Simulation summary

HSE06@PBE predicts that Al4SSeTe2 in P3m1 has a calculated minimum direct band gap of 1.957 eV.

GGA-PBE gives fluorite-type O2Si a calculated minimum direct band gap of 2.039 eV. Experiment gives O2Si (P42/mnm) an optical gap of 8.75 eV (single crystal, 290 K, optical absorption threshold).

HSE06 hybrid DFT gives HfSSe in P3m1 a calculated minimum direct band gap of 2.423 eV.

PBE0@PBE predicts that cubic perovskite AlLaO3 has a calculated minimum direct band gap of 6.009 eV. As measured, AlLaO3 (perovskite, R-3c) has a band gap of 5.6 eV.

GLLB-SC predicts that In3GaO6 in R3 has a calculated minimum direct band gap of 3.059 eV.

HSE06@PBE predicts that SnSi3O8 in C2 has a calculated minimum direct band gap of 5.502 eV.

HSE06@PBE gives CdMgTe4Zn2 in Pm a calculated minimum direct band gap of 1.890 eV.

HSE06@PBE predicts that GeSi2 in C2/m (under uniaxial strain of -1.5% in the [100] direction) has a calculated minimum direct band gap of 0.897 eV.